Simulation summary

According to r2SCAN, TiTa₂Si₃C₆ [P3m1, no. 156] has a formation energy of -0.13 eV per atom. At the LAK level, Ti₆C₅Se [C2/m, no. 12] shows a calculated band gap of 0.00 eV. At the PBEsol level, Pd₅VTe [P4/mmm, no. 123] (uniaxial [001] strain of +1.5%) shows a mean transverse strain of -0.556 %. According to PET-OMat-S (machine-learned potential), Na2SiSTe2 [I4mm] has a bulk modulus of 27 GPa. According to PBEsol+DMFT, Pd₅CrTe [P4/mmm, no. 123] (P = 8 GPa) has a calculated band gap of 0.00 eV. According to LDA, Ti₂SiMoC₄ [P3m1, no. 156] (biaxially strained by -3% in the (0001) plane) has a density of states within about 0.4 eV of the Fermi level of 0.370 states/eV per atom. At the PBEsol+D3(BJ) level, C₆N₄ [P2₁/c, no. 14] (remark: doubtful) shows a hole mass (harmonic mean over directions) of 2.188 m_e. According to PBEsol, ZrHfGe₂O₈ [C2/m, no. 12] has a hole mass (harmonic mean over directions) of 1.670 m_e, a shear modulus (Hill average) of 111.3 GPa, a Young's modulus (Hill average) of 286.3 GPa, a Poisson's ratio (Hill average) of 0.286 and a longitudinal speed of sound in a polycrystal of 7.383 km/s. According to LDA, rock-salt SnTe [Fm3̄m, no. 225] (uniaxial [111] strain of +1.5%) has a volume of 31.1 Å³ per atom. As measured, unstrained SnTe (Fm-3m) has a volume of 31.11 Å³/atom (diffraction). According to LDA, Sn₂Hg₅S₇ [C2/m, no. 12] (P = 2 GPa) has a calculated band gap of 0.00 eV. At the PBEsol level, Ga₂Ba₃O₆ [I4/mmm, no. 139] (P = 10 GPa) shows a hole mass (harmonic mean over directions) of 1.140 m_e. At the r2SCAN+D3(BJ) level, Ti₂H₃Br₃ [Amm2, no. 38] shows a formation energy of -0.77 eV per atom.